DFT results

Task: estimate the PBEsol result for γ-N5P3 in #44 (at 4 GPa).
Answer: atomic volume 9.0 Å^3/atom
Experiment gives N5P3 (Imm2) at ambient pressure a volume of 9.25 Å³/atom (diffraction).

Task: estimate the rev-vdW-DF2 result for In2Ir in #189.
Answer: density of states N(E) averaged over approximately EF ± 0.2 eV 0.388 states/eV per atom

Q: What does PBEsol give for ScCuS2 in P-421m?
A: The calculated band-gap energy is 0.95 eV.
In the lab, ScCuS2 (P3m1) shows a band gap of 2.05 eV (powder, diffuse reflection spectroscopy).

Q: What does r2SCAN+SOC give for AsI6Li2Tl in #148?
A: The reciprocal of the direction-averaged inverse hole effective mass is 0.454 m_e.

Task: estimate the HSE06 result for Al2N4ScY in #12 (+2.4% biaxial strain in the (010) plane).
Answer: calculated band-gap energy 1.91 eV

Task: estimate the HSE03 result for AlPdPt2 in #69.
Answer: calculated band-gap energy 0.00 eV

Q: What does EAM (force field) give for Mo3TaTi2 in #65 (+2% uniaxial strain along [100])?
A: The E_strained − E_unstrained is 4.814 meV per atom and the uniaxial tensile stress (negative in compression) is 4.701 GPa.

Q: What does PBEsol give for MgPb2SnTe4 in #12?
A: The transverse acoustic velocity vT in polycrystalline form is 1.855 km s⁻¹ and the Debye temperature derived from elastic moduli is 195.8 K.